Computed values

DFT (PBEsol) predicts that CaRuAs in P-6m2 (remark: without LO-TO splitting) has a highest-frequency Γ mode without LO–TO splitting of 290 cm-1.

DFT (PBEsol) gives CdHe2TiF6 in Fm-3m (remark: without LO-TO splitting) a highest-frequency Γ mode without LO–TO splitting of 653 cm-1.

DFT (PBEsol) predicts that Ge₂Si₃Sn in No. 44 (remark: without LO-TO splitting) has a highest-frequency Γ mode without LO–TO splitting of 451 cm-1.

HSE06 hybrid DFT gives SnP3 in Pmm2 (on the lattice of SnAs3) (remark: without LO-TO splitting) a highest-frequency Γ mode without LO–TO splitting of 359 cm-1.

DFT (PBEsol) predicts that ScSe₂Zn in No. 166 (using the MgScSe₂ cell parameters) (remark: without LO-TO splitting) has a highest-frequency Γ mode without LO–TO splitting of 270 cm-1.

MACE-MPA-0 (machine-learned potential) gives AcLuS₃ in No. 63 (remark: without LO-TO splitting) a highest-frequency Γ mode without LO–TO splitting of 345 cm-1.

PET-OMat-S (machine-learned potential) gives NbPdGeSi in Pmn21 (remark: without LO-TO splitting) a highest-frequency Γ mode without LO–TO splitting of 373 cm-1.

DFT (PBEsol) predicts that CdHg₃Mg₂Sc₆ in No. 65 (remark: without LO-TO splitting) has a highest-frequency Γ mode without LO–TO splitting of 281 cm-1.

DFT (PBEsol) gives NbAl5 in R-3c (remark: without LO-TO splitting) a highest-frequency Γ mode without LO–TO splitting of 382 cm-1.

DFT (PBEsol) predicts that Si₃Sn in No. 59 (remark: without LO-TO splitting) has a highest-frequency Γ mode without LO–TO splitting of 491 cm-1.

GFN1-xTB (tight binding) gives In₄N₃Sb in No. 6 (remark: doubtful: it relaxed to a cell whose proportions differ from the given one's by over 8%; without LO-TO splitting) a highest-frequency Γ mode without LO–TO splitting of 438 cm-1.

DFT (PBEsol) gives C₆GeSi₃ in No. 8 (at 10 GPa) (remark: without LO-TO splitting) a highest-frequency Γ mode without LO–TO splitting of 1116 cm-1.

PET-OMAD-S (machine-learned potential) predicts that MgCd2Se3 in Cmc21 (+2% biaxial strain in the (001) plane) (remark: without LO-TO splitting) has a highest-frequency Γ mode without LO–TO splitting of 261 cm-1.

DFT (PBEsol) gives MnNi₃S₄ in No. 215 (-1.5% isotropic strain within the (110) plane) (remark: without LO-TO splitting) a highest-frequency Γ mode without LO–TO splitting of 445 cm-1.

HSE06 hybrid DFT predicts that gamma-copper(I) iodide in No. 216 (remark: without LO-TO splitting) has a highest-frequency Γ mode without LO–TO splitting of 122 cm-1. Measurements on CuI (F-43m) find a highest zone-centre phonon of 133.3 cm⁻¹ (zinc blende (gamma), single crystal, 10 K, first-order Raman scattering).

DFT-LDA gives cubic titanium trialuminide (uniaxial [110] strain of +1%) (remark: without LO-TO splitting) a highest-frequency Γ mode without LO–TO splitting of 356 cm-1.

r2SCAN meta-GGA gives antiperovskite OPbSr₃ in No. 221 (remark: without LO-TO splitting) a highest-frequency Γ mode without LO–TO splitting of 244 cm-1.

DFT (PBEsol) predicts that strontium superoxide in No. 10 (remark: without LO-TO splitting) has a highest-frequency Γ mode without LO–TO splitting of 1383 cm-1.

r2SCAN meta-GGA gives NiPPd in No. 189 (using the FeNiP cell parameters) (remark: without LO-TO splitting) a highest-frequency Γ mode without LO–TO splitting of 419 cm-1.

DFT (PBEsol) gives Ba₂Rh in No. 164 (using the Ba₂Au cell parameters) (remark: without LO-TO splitting) a highest-frequency Γ mode without LO–TO splitting of 93 cm-1.

HSE06+D3 gives SiCl3 in R-3 (remark: without LO-TO splitting) a highest-frequency Γ mode without LO–TO splitting of 621 cm-1.

r2SCAN meta-GGA gives rutile germanium dioxide (remark: without LO-TO splitting) a highest-frequency Γ mode without LO–TO splitting of 855 cm-1. Experimentally, GeO2 (P42/mnm) has a highest zone-centre phonon of 873 cm⁻¹ (rutile-type, 300 K, micro-Raman spectroscopy).

r2SCAN meta-GGA gives As₄Ge₂HgMg in No. 82 (uniaxial [001] strain of -1.2%) (remark: without LO-TO splitting) a highest-frequency Γ mode without LO–TO splitting of 297 cm-1.

PET-MAD-S 1.6 (machine-learned potential) predicts that Hf₂N₂Te in No. 71 (remark: without LO-TO splitting) has a highest-frequency Γ mode without LO–TO splitting of 644 cm-1.

DFT (PBEsol) predicts that CaCoGe₂Mn in No. 119 (+1.5% isotropic strain within the (001) plane) (remark: without LO-TO splitting) has a highest-frequency Γ mode without LO–TO splitting of 299 cm-1.

r2SCAN meta-GGA gives As₆C₆FeMn₂ in No. 162 (remark: without LO-TO splitting) a highest-frequency Γ mode without LO–TO splitting of 1124 cm-1.

HSE06 hybrid DFT gives La₂SeSn in No. 123 (remark: without LO-TO splitting) a highest-frequency Γ mode without LO–TO splitting of 155 cm-1.

PET-MAD-S 1.6 (machine-learned potential) gives Ba4Se3Te in Pmmm (remark: without LO-TO splitting) a highest-frequency Γ mode without LO–TO splitting of 135 cm-1.

DFT (PBEsol) gives InRe in No. 191 (remark: without LO-TO splitting) a highest-frequency Γ mode without LO–TO splitting of 247 cm-1.

r2SCAN meta-GGA gives K2ScTlI6 in R3 (remark: without LO-TO splitting) a highest-frequency Γ mode without LO–TO splitting of 188 cm-1.

DFT (PBEsol) predicts that Cu₂NiSn₂ in No. 187 (remark: without LO-TO splitting) has a highest-frequency Γ mode without LO–TO splitting of 247 cm-1.

r2SCAN meta-GGA predicts that CF₂Sc₂ MXene (using the In₂CF₂ cell parameters) (remark: without LO-TO splitting) has a highest-frequency Γ mode without LO–TO splitting of 540 cm-1.